Simulation summary

LiTe2Y (P-3m1, #164); DFT (r2SCAN); volume 28.9 Å3/atom
Ba23Bi15NO64Ra (R3m, #160); DFT-PBEsol; volume 17.9 Å3/atom
TaSeS2 (P21/m); r2SCAN+D4; volume 19.3 Å3/atom
F2Mg (I41/amd, #141); r2SCAN+rVV10; volume 11.8 Å3/atom [measured: F2Mg (P42/mnm): volume = 10.73 Å³/atom (diffraction)]
IrPt (C2/m, #12); DFT (r2SCAN); volume 14.7 Å3/atom
beta-BH4Na (P42/nmc, #137); r2SCAN+rVV10; volume 8.7 Å3/atom
Ni3Rh2O6 (C2/m); r2SCAN+U; volume 10.2 Å3/atom
Ta5CuAu3 (I4mm); DFT (r2SCAN); volume 17.0 Å3/atom
Cs2O3Sn (Cmcm, #63); DFT (r2SCAN); volume 21.4 Å3/atom
Mo5N6 (P6322, #182), no spin; r2SCAN+rVV10; volume 10.4 Å3/atom
CaMn6Sn6 (P6/mmm, #191); DFT (r2SCAN); volume 19.7 Å3/atom
CsPt4Si4 (I422, #97); DFT (r2SCAN); volume 19.1 Å3/atom